Simulation summary

PBEsol run on C3 Ge1 Si4 (P-43m) finished: average volume per atom = 12.6 Å^3/atom
MACE-MPA-0 (machine-learned potential) run on intermetallic AgPt3Au2 (C2) finished: average volume per atom = 16.7 Å^3/atom
r²SCAN run on ordered Sn0.375Si0.375Ge0.25 (P1) finished: average volume per atom = 23.7 Å^3/atom
SevenNet-l3i5 (machine-learned potential) run on MnFe3Co4P4 (Pm) finished: average volume per atom = 10.9 Å^3/atom
PET-OMAD-S (machine-learned potential) run on tungsten monocarbide (WC) (P6_3mc) finished: average volume per atom = 12.5 Å^3/atom; vs experimental value: WC (P-6m2): volume = 10.32 Å³/atom (diffraction)
PBE run on SrPtIn2 (Cmcm) finished: average volume per atom = 25.2 Å^3/atom
PBEsol run on orthorhombic barium dichloride finished: average volume per atom = 28.4 Å^3/atom; vs experimental value: volume = 29.24 Å³/atom (diffraction)
PBE run on As3 Cd2 P1 Sn2 (C2) finished: average volume per atom = 28.6 Å^3/atom
SevenNet-0 (machine-learned potential) run on Pr2O3 (P-3m1) finished: average volume per atom = 16.1 Å^3/atom; vs experimental value: Pr2O3 (P321): volume = 15.40 Å³/atom (diffraction)
SevenNet-l3i5 (machine-learned potential) run on VNbO4 (I-4m2) finished: average volume per atom = 12.9 Å^3/atom
PBE run on Al1 As1 In2 P2 (Cm) finished: average volume per atom = 25.6 Å^3/atom
r²SCAN run on anti-Ruddlesden–Popper Ca4Bi2O finished: average volume per atom = 26.6 Å^3/atom
PET-OMat-S+D3(BJ) (machine-learned potential) run on Bi1 Sb3 Se1 Te5 (Cm) finished: average volume per atom = 31.3 Å^3/atom
PBE run on intermetallic Zr5AuSn3 (P6_3/mcm) finished: average volume per atom = 22.0 Å^3/atom
PET-OMat-S (machine-learned potential) run on intermetallic Sc2AlRu (P4/mmm) finished: average volume per atom = 17.9 Å^3/atom
PBEsol run on molybdenum cobalt boride (MoCo2B4) (Immm) finished: average volume per atom = 8.0 Å^3/atom; vs experimental value: volume = 8.34 Å³/atom (diffraction)
MACE-MPA-0 (machine-learned potential) run on Ca1 O6 Sn1 Sr1 Ti1 (Pmmm) finished: average volume per atom = 12.8 Å^3/atom
PBEsol run on hexagonal chromium disilicide finished: average volume per atom = 11.6 Å^3/atom; vs experimental value: volume = 12.02 Å³/atom (diffraction)
PET-OMat-S (machine-learned potential) run on Al1 As2 B1 In2 Sb2 (Cmm2) finished: average volume per atom = 26.5 Å^3/atom
PBEsol run on cubic cadmium(II) telluride finished: average volume per atom = 34.2 Å^3/atom; vs experimental value: volume = 34.01 Å³/atom (diffraction)
MACE-MPA-0 (machine-learned potential) run on titanium monoaluminide (TiAl) (P-6m2) finished: average volume per atom = 16.5 Å^3/atom
revPBE+D3(BJ) run on high tridymite (silicon dioxide) finished: average volume per atom = 17.2 Å^3/atom; vs experimental value: volume = 15.23 Å³/atom (diffraction)
vdW-DF-C09 run on strontium calcium tin germanide (Sr4Ca4SnGe3) (Pm) finished: average volume per atom = 30.7 Å^3/atom
PBE run on TlInClBr (P4mm) finished: average volume per atom = 31.5 Å^3/atom